Crystal, Space group, System, Theory, Remark, Result, experiment
BaHOBr, Pnma, "(010) surface, 8.6 Å film", HSE, -, calculated energy gap 5.38 eV, -
CoCu2Al8, C2/m, -, GGA-PBEsol, -, volume per atom 14.8 Å3/atom, -
(110)-oriented NiVO4 surface, C2/c, slab thickness = 13.6 Å, r²SCAN, -, surface energy σ 0.79 J/m2, -
(110)-oriented Mn2FeAl3 surface, P4/mmm, slab thickness = 4.0 Å, HSE, doubtful, electron work function 4.51 eV, -
Mg2PN3, Cmc21, "As_P, 12.5% As doping", r²SCAN, -, calculated maximum gap around the Fermi energy 4.102 eV; calculated gap between the highest occupied and lowest unoccupied levels 4.102 eV, "undoped Mg2PN3 (Cmc21): band gap 5.3 eV (powder, N K-edge X-ray emission and absorption spectroscopy)"
Cu2NiAsS4, I-42m, -, HSE, doubtful: it includes the strain energy of another functional's geometry, formation energy -0.20 eV atom⁻¹, -
AsP3, Cm, "sheet, number of layers: 1", rVV10, doubtful, valence band maximum below the vacuum level 6.13 eV, -
In6P2As3Sb, P1, "Se_P (site 1 of 2), substituted fraction x = 1/4", r²SCAN, doubtful, energy of substitution -0.14 eV, -
Ti3Co2Ga3, P31m, -, GGA-PBEsol, -, average DOS within approximately ±0.4 eV of the Fermi level 0.591 states/eV per atom, -
IrZn2Ge, -, "(0001) film, thickness ≈ 8 Å, indices referred to the ordered cell", TASK, -, average DOS within approximately ±0.2 eV of the Fermi level 0.194 states/eV per atom, -
(10-10)-oriented Y3IrAg2 surface, P-3m1, slab thickness = 4.3 Å, PET-OMat-S (machine-learned potential), -, surface energy σ 1.04 J/m2, -
(100)-oriented WRhNi6 surface, I4/mmm, slab thickness = 3.6 Å, DFT-LDA, -, average DOS within approximately ±0.2 eV of the Fermi level 1.579 states/eV per atom; spin polarisation near the Fermi level -21.99 %; maximum atom-resolved spin moment 0.202 μ_B, -